Computed values

According to DFT-r2SCAN, Ru₁₂Mo (Im-3) ((001)-plane biaxial strain: +0.75%) has a density of states within about 0.4 eV of the Fermi level of 1.089 states/eV per atom, an energy relative to the unstrained cell of 2.490 meV/atom and a mean in-plane stress, positive in tension of 3.842 GPa.
At the DFT-PBEsol level, AuZr₃ (P4/mmm) shows a volume of 20.8 Å³/atom. In the lab, AuZr3 (Pm-3n) shows a volume of 20.64 Å³/atom (diffraction).